DFT results

Q: What does LDA give for Zr4HgC2Bi (P-6m2)?
A: The V/N is 17.4 Å3/atom.

Q: What does r2SCAN give for AsP (C2/m) (at 0.5 GPa)?
A: The V/N is 22.4 Å3/atom.

Q: What does rev-vdW-DF2 give for VNbO5 (P4/nmm)?
A: The V/N is 13.4 Å3/atom.

Task: estimate the MACE-MPA-0 (machine-learned potential) result for PbMgSe2 (Pmc21, orthorhombic).
Answer: V/N 32.6 Å3/atom

Task: estimate the SCAN result for ZrFeRhTl (F-43m).
Answer: V/N 16.2 Å3/atom

Q: What does PBEsol give for Y4SeTe5 (C2/m, monoclinic) (under biaxial strain of +2.4% in the (010) plane)?
A: The V/N is 33.2 Å3/atom.

Task: estimate the r2SCAN result for Cd3HgSe4 (Pm, monoclinic).
Answer: V/N 29.1 Å3/atom

Task: estimate the HISS result for A15 V3Co (under biaxial strain of +1% in the (110) plane).
Answer: V/N 12.0 Å3/atom

Task: estimate the Stillinger-Weber (force field) result for HgZn3Se3Te (P3m1, trigonal).
Answer: V/N 25.2 Å3/atom

Task: estimate the Hartree-Fock result for AgHF2 (P63/mmc, hexagonal).
Answer: V/N 15.8 Å3/atom

Task: estimate the PET-OMat-S (machine-learned potential) result for Ca5Ga2P4 (Cmce).
Answer: V/N 27.5 Å3/atom

Q: What does r2SCAN give for Ti2MoRh (Fm-3m)?
A: The V/N is 15.0 Å3/atom.

Q: What does PBEsol give for Ba6AlSnSb (P-6, hexagonal)?
A: The V/N is 41.0 Å3/atom.

Q: What does AM05 give for TlPbI3 (Cmcm, orthorhombic)?
A: The V/N is 40.5 Å3/atom.
Measurements on it find a volume of 40.81 Å³/atom (diffraction).

Q: What does SCAN+rVV10 give for Zr3Sc3Rh4In6 (Amm2, orthorhombic) (at 8 gigapascals)?
A: The V/N is 18.4 Å3/atom.

Q: What does r²SCAN-L give for Hf2N (P42/mnm, tetragonal)?
A: The V/N is 15.3 Å3/atom.